{"compound": "GeSe", "space_group": "P63mc", "method": "HSEsol", "calculated band gap [eV]": 1.3, "experiment": "GeSe (Pnma): band gap 1.13 eV (single crystal, room-temperature absorption)"}